| crystal | space group | system | functional | calculated bandgap energy [eV] | experimental value |
|---|---|---|---|---|---|
| 4H-SiC | P63mc | started as P63mc (form 1) | mBJ | 3.17 | band gap 3.26 eV (4H polytype) |
| wurtzite ZnO | - | +0.5% [0001] uniaxial strain | PBE | 0.71 | unstrained ZnO (P63mc): band gap 3.2 eV (300 K) |
| thenardite (Na2SO4) | Fddd | - | PBE | 5.21 | - |
| VSnS₄ | #164 | +1% [1-100] uniaxial strain, lateral dimensions fixed | optB88-vdW | 0.00 | - |
| BaSrF2Cl2 | Imma | -1% uniaxial strain along [010] | HSE06@PBE | 7.08 | - |
| Ru₂CuNi | #47 | - | PW91 | 0.00 | - |
| VCuBr₂F | #10 | - | HSE03 | 2.40 | - |
| 2H-AgNiO₂ | #194 | - | LDA | 0.00 | - |